According to DFT (PBE), ScZnTlC2 in P-4m2 (at 5 GPa) has an a of 3.840 Å, a lattice constant c of 5.445 Å, a crystallographic density D_x of 7.006 g cm⁻³, an average nearest-neighbor distance ⟨d_NN⟩ of 2.264 Å, a minimum distance from C to its nearest neighbors of 2.196 Å and a longest center-to-vertex distance in the C coordination polyhedron of 2.196 Å. According to DFT (r2SCAN), TaWTe8 in P422 has a cell volume per atom of 30.1 Å^3/atom. According to DFT (r2SCAN), Hf2Ti5IrSi8 in Pm (+3.6% biaxial strain in the (010) plane) has a mean density of states in a window of roughly ±0.4 eV centred on E_F of 0.482 states/eV per atom, an energy relative to the unstrained structure of 30.05 meV per atom and an avg. in-plane stress (+ = tension) of 8.288 GPa. At the MACE-MPA-0 (machine-learned potential) level, HfZr2VS8 in P-4m2 shows a cell volume per atom of 19.7 Å^3/atom. According to LAK, zirconium diselenide (ZrSe2) in I41/amd (remark: doubtful: it includes the strain energy of another functional's geometry) has an E_f of -1.34 eV atom⁻¹. According to DFT (r2SCAN), fluorite-type tin dioxide (remark: doubtful) has an E − E(P3221) of -150.9 meV per atom. According to DFT (PBEsol), RbMg2AsSe in I-4m2 (biaxially strained by -0.5% in the (001) plane) (remark: without LO-TO splitting) has a highest-frequency Γ mode without LO–TO splitting of 320 cm-1. In experiments on unstrained BP (F-43m), the volume is 11.77 Å³/atom (diffraction). According to GFN1-xTB (tight binding), BP in P63/mmc (+1% uniaxial strain along [1-100]) has a cell volume per atom of 15.8 Å^3/atom.